Computed values

SevenNet-0+D3(BJ) (machine-learned potential) run on Ca2Si [Fm-3m] finished: cell volume per atom = 29.4 A^3/atom
CHGNet 0.3.0 (machine-learned potential) run on α-quartz GeO2 [P3221, trigonal], -0.75% biaxial strain in the (11-20) plane finished: cell volume per atom = 14.3 A^3/atom [measured: unstrained GeO2 (P3221): volume = 13.53 Å³/atom (diffraction)]
LDA run on Cr3MnSi4 [R3, rhombohedral], -0.8% biaxial strain in the (0001) plane finished: out-of-plane strain ε_⊥ for the (0001) orientation = 0.562 %
PBE run on Co4AgCu3 [I4/mmm], +0.8% uniaxial strain along [001] finished: mean density of states in a window of roughly ±0.2 eV centred on E_F = 0.987 states/eV per atom, spin polarisation of the electronic states near the Fermi level = -70.89 %, highest spin moment of any atom = 1.805 μB, strain energy per atom = 0.095 meV atom⁻¹